First-principles data

r2SCAN+rVV10 gives zirconium platinum selenide (ZrPt$_3$Se$_8$) [#10] a DOS within ~0.4 eV of E$_F$ of 0.204 states/eV per atom.
DFT (PBEsol) gives Li$_2$Cr$_3$SeO$_8$ [#166] (constrained to the Li$_2$Cr$_3$TeO$_8$ lattice) (remark: doubtful) a DOS within ~0.4 eV of E$_F$ of 0.203 states/eV per atom and a near-E$_F$ spin polarization of 99.91 %.
DFT (r2SCAN) gives vanadium niobium carbide (VNbC$_2$) [#227] a DOS within ~0.4 eV of E$_F$ of 0.429 states/eV per atom and a configurational energy (R$\bar{3}$m ordering taken as zero) of 0.434 meV/atom.
DFT (r2SCAN) predicts that titanium molybdenum nitride (TiMoN) [#109] has a DOS within ~0.4 eV of E$_F$ of 0.718 states/eV per atom.
PBEsol+D3(BJ) gives super-Cmcm indium antimonide a DOS within ~0.4 eV of E$_F$ of 0.379 states/eV per atom.
DFT-LDA gives thallium silver indium hydride (Tl$_4$AgInH$_8$) [#65] a DOS within ~0.4 eV of E$_F$ of 0.185 states/eV per atom.
DFT (PBE) gives cobalt platinum silicide (CoPtSi$_4$) [#141] a DOS within ~0.4 eV of E$_F$ of 0.207 states/eV per atom.
SCAN predicts that vanadium niobium nitride (VNb$_2$N$_3$) [#12] has a DOS within ~0.4 eV of E$_F$ of 0.548 states/eV per atom.
DFT (PBEsol) predicts that intermetallic LuFe$_4$Al$_8$ [#139] (at 4 gigapascals) has a DOS within ~0.4 eV of E$_F$ of 0.554 states/eV per atom, a near-E$_F$ spin polarization of -18.45 % and a largest on-site spin moment of 1.235 μ_B. Experimentally, LuFe4Al8 (I4/mmm) at ambient pressure has an ordered moment of 1.3 μB (for Fe).
DFT (r2SCAN) predicts that cobalt platinum silicide (CoPt$_3$Si$_8$) [#65] has a DOS within ~0.4 eV of E$_F$ of 0.165 states/eV per atom.
DFT (PBEsol) gives tungsten molybdenum chromium carbide (W$_2$MoCrC$_4$) [#25] (Pmm2 chemical order, 67% hetero-pairs) a DOS within ~0.4 eV of E$_F$ of 0.238 states/eV per atom and an energy difference ΔE with respect to the Pmm2 arrangement having 44% dissimilar-atom pairs of -7.031 meV/atom.
DFT (PBE) predicts that intermetallic Cu$_{15}$Al$_4$ [#123] has a DOS within ~0.4 eV of E$_F$ of 0.300 states/eV per atom.